Compound & Symmetry & System & experiment & Theory & Remark & Calculated band gap [eV] \\
\hline
SrCa$_2$O$_3$ & P$\bar{3}$m1, no. 164 & under an applied pressure of 12 GPa & - & HSE06 & - & 4.90 \\
PtGaF6 & C2/m & - & - & r2SCAN+rVV10 & - & 0.00 \\
InGa$_2$Sb$_3$ & C222$_1$, no. 20 & - & - & SOGGA11-X & - & 1.75 \\
SrSbBiO$_6$ & P312, no. 149 & - & - & LDA & - & 1.63 \\
marcasite-type RuAs2 & Pnnm & +1% uniaxial strain along [001] & unstrained RuAs2 (Pnnm): optical gap = 0.8 eV (300 K, direct, approximate) & HSE06 & - & 0.93 \\
Ti2SiN & R3m & - & - & PBEsol+SOC & - & 0.00 \\
Pd$_2$Ni$_3$Sn$_2$ & R$\bar{3}$m, no. 166 & - & - & HSE06 & - & 0.00 \\
Cu2AlGaO4 & P-3m1 & 1 + 1 superlattice & CuAl0.5Ga0.5O2 (alloy, R-3m): band gap = 2.84 eV (optical absorption) & revTPSS & - & 1.35 \\
In$_4$BiSb$_3$S$_4$ & P1, no. 1 & - & - & evGW0@r2SCAN & - & 1.66 \\
YPSe$_4$ & P$\bar{1}$, no. 2 & under an applied pressure of 1.5 GPa & - & LDA & - & 0.99 \\
CdZnS2 & P3m1 & +2% biaxial strain in the (0001) plane & - & HSE06 & - & 2.33 \\
ZnCdP$_4$ & Pc, no. 7 & strained +3% in shear between [010] and [001] & - & HISS & - & 2.39 \\
Ga5P2Sb3 & Imm2 & - & GaP0.40Sb0.60 (alloy, zinc blende, F-43m): band gap = 1.04 eV (film, 300 K, spectroscopic ellipsometry) & HISS+SOC & - & 1.03 \\
SrAl$_2$HfO$_6$ & R3, no. 146 & - & - & HSE06 & - & 6.49 \\
Si3Se4 & Pbam & - & - & WC & - & 0.00 \\
SrAg2Se2 & P-3m1 & on the lattice of SrAg2S2 & - & HSE06 & - & 1.62 \\
Pb3SnSe4 & P4/mmm & - & - & r2SCAN-L & - & 0.17 \\
Pd2CuAgSn8 & I4/mmm & - & - & HSE06 & - & 0.00 \\
Cs2SCl4Br2 & I4/mmm & - & - & WC & - & 1.75 \\
Ag$_2$B$_2$S$_3$Se & C2, no. 5 & - & - & TPSS & - & 1.89 \\
geikielite (MgTiO$_3$) & - & - & band gap = 3.7 eV (298 K) & SOGGA & - & 3.61 \\
SnSi3 & Pmmn & -4.5% uniaxial strain along [010] & - & PBEsol & doubtful: the gap is so narrow that the bands may be crossed or inverted & 0.03 \\
CrGa$_2$Te$_4$ & P$\bar{3}$m1, no. 164 & - & - & HSE06 & - & 0.00 \\
HgNi & Pm-3m & - & - & PBEsol & - & 0.00 \\